DFT results

According to PBEsol, the Sr-Pt-Au-Ga compound Sr2Pt3AuGa4 (space group P-4m2) has a mean atomic volume of 20.0 Å³ per atom.

At the PET-OMat-S (machine-learned potential) level, the U-Fe-Sn compound UFeSn (space group P-62m) shows a bulk modulus B0 of 120 GPa.

At the r2SCAN level, the Rh-Hf compound RhHf (space group Pm-3m) shows a DOS within ~0.2 eV of EF of 0.854 states/eV per atom and a Fermi-surface average of vF of 5.841 10⁵ m/s.

According to PBEsol, the Mg-Zr-Ag compound Mg4ZrAg5 (space group P4/mmm) has a C33 of 95.67 GPa, a C44 of 64.65 GPa, an isotropic Poisson ratio (VRH) of 0.310, a longitudinal sound velocity vl (polycrystalline) of 4.331 km/s, a transverse wave speed cT in a polycrystalline solid of 2.273 km/s and a Debye temperature ΘD from the average sound velocity of 289.1 K.

According to PET-OMat-S+D3(BJ) (machine-learned potential), Zr2Hf2S7Se (space group Cm) (at 4 GPa) has a mean atomic volume of 21.0 Å³ per atom.

According to vdW-DF3-opt2, Ga2AlB2N5 (space group R3m) has an electron effective mass m* of 0.43 mₑ.

At the r2SCAN level, rutile WO2 (+1% biaxial strain in the (100) plane, other dimensions held) (remark: doubtful) shows a strain energy per atom of 4.210 meV atom⁻¹.

At the PBEsol level, AuCu5 (space group Pmmn) (+0.75% uniaxial strain along [001]) shows a calculated band gap of 0.00 eV.

At the WC level, cooperite (PtS) (+1.5% biaxial strain in the (001) plane, other dimensions held) shows a strain energy per atom of 6.529 meV atom⁻¹ and an average in-plane stress (tensile positive) of 3.798 GPa.

According to r2SCAN, ordered Cd0.4Hg0.6S0.4Te0.6 (space group Imm2) (at 6 GPa) has a cell length a of 4.029 angstrom, a lattice constant b of 5.692 angstrom, a c-axis lattice parameter of 20.41 angstrom, a mass per unit volume of 9.038 g/cc and a mean nearest-neighbor separation of 2.770 angstrom.

At the LDA level, iron copper sulfide (FeCuS3) (space group R-3) shows a DOS within ~0.2 eV of EF of 0.978 states/eV per atom and a max. atomic spin moment ms of 0.000 μ_B.

At the rVV10 level, C2H6O6 (space group P2_1/c) (at 6 GPa) shows a mean atomic volume of 7.0 Å³ per atom. When C2H6O6 (P21/c) at ambient pressure is measured, the volume is 8.71 Å³/atom (100 K, diffraction).

According to r2SCAN, BaTa2Sb2O11 (space group Cm) (on the lattice of SrTa2Sb2O11) has an electron effective mass m* of 0.55 mₑ.

According to PET-OMat-S+D3(BJ) (machine-learned potential), HfZr2S5Te (space group P1) (P1 order with 44% unlike pairs) has a formation energy of -1.53 eV per atom.

According to PBEsol, manganese nickel vanadium oxide (MnNiV2O7) (space group C2) (-1.5% uniaxial strain along [001]) (remark: not the ground state) has a magnetic moment per atom of 0.63 μB/atom.

At the PET-OMat-S (machine-learned potential) level, silver zirconium fluoride (Ag7Zr6F31) (space group R-3) (+0.5% uniaxial strain along [11-20]) shows a strain energy per atom of 0.074 meV atom⁻¹ and a longitudinal stress in uniaxial tension (+) or compression (−) of 0.365 GPa.